Formula	Symmetry	System	measured	Theory	Remark	Result
zinc-blende PdH	-	-	PdH (Fm-3m): bulk modulus = 187 GPa (polycrystal, X-ray diffraction in a diamond anvil cell)	r2SCAN	-	bulk modulus B_0 160 GPa
Pt17Ge9	Amm2	(102) surface	-	r2SCAN	-	E_surf 1.26 J/m^2
MnCd2Ag8CaGe4Te8Se8	C2	-	-	HSE06	-	calculated energy band gap 0.90 eV
ZnKP	P63/mmc	(11-22) slab	-	r2SCAN	-	E_surf 0.57 J/m^2
Ta8Zr3C7	P-3m1	(10-16) slab	-	PBEsol	-	E_surf 2.44 J/m^2
AgSbO3	Pmma	gap: HSE06, wavelength: 589, thickness: 500	-	r2SCAN	-	calculated E_P at the smallest direct gap 0.00 eV
AlGaTi2	P4/mmm	-	-	r2SCAN	-	average volume per atom 15.7 Å³/atom
HfMgN2	R-3m	(10-14) slab	-	r2SCAN	-	IP 4.21 eV
CrLiF6	Pna21	(100) slab	-	r²SCAN+U+rVV10	-	E_surf 0.24 J/m^2
Ga2Pd2Ca	I4/mmm	-	-	PBEsol	-	E_form -0.73 eV atom⁻¹
VTi2GaO8	P2/c	(010) slab	-	HSE06, with the vacuum from r²SCAN+rVV10	-	depth of the HSE06 conduction band edge below the vacuum level at the most stable surface 5.63 eV
pyrochlore Mn2Lu2O7	-	-	saturation moment per atom = 0.4727 μB (powder, 5 K, magnetization versus field)	r²SCAN+U	-	largest site-resolved magnetic moment 2.69 μB; magnetic polarization J 0.59 T; energy of the lowest non-ferromagnetic order relative to the ferromagnetic state 5 meV per magnetic atom
monoclinic Cu2GeS3	-	-	band gap = 1.59 eV (exciton photoluminescence), band gap = 1.65 eV (powder, 295 K, quantum-efficiency edge)	HSE06	-	calculated minimum direct band gap 1.24 eV; calculated electronic band gap E_g with SOC included 1.24 eV
PbZr3B5	P-3m1	-	-	r2SCAN	-	E_form -0.88 eV atom⁻¹
Mn2Co3Sb4	P42/m	-	-	r2SCAN	-	density 7.41 g cm⁻³; decomposition energy (negative if stable) 88 meV/atom; cohesive energy (E_coh) 3.51 eV atom⁻¹; D(E_F) 0.31 per eV per atom
Ru6Dy2CsGe4As2	I4/mmm	-	-	r2SCAN	4f moments left out	magnetic moment 0.00 μB/atom
Zn2P2Se6	C2/c	-	-	r²SCAN+U+rVV10	-	average volume per atom 25.4 Å³/atom
AlRuTi2	Pmma	(001) slab	-	PBEsol	-	electron work function 4.55 eV
Ta4GeC3	P63/mmc	-	-	r2SCAN	-	average volume per atom 12.6 Å³/atom
Bi2SF4	R-3m	-	-	G0W0@r²SCAN	-	calculated G0W0 band gap 3.63 eV
R-Nb2O5	C2/m	-	Nb2O5 (amorphous): band gap = 3.4 eV	HSE06	-	calculated energy band gap 3.69 eV
AcLaO3	P3m1	-	-	r2SCAN	-	density 7.90 g cm⁻³; decomposition energy (negative if stable) 8 meV/atom; cohesive energy (E_coh) 6.83 eV atom⁻¹
AgAl9P4Se8	C2	-	-	r2SCAN	-	E_form -0.85 eV atom⁻¹
Hg2MgCs2S4	Ibam	-	-	HSE06	-	calculated minimum direct band gap 3.45 eV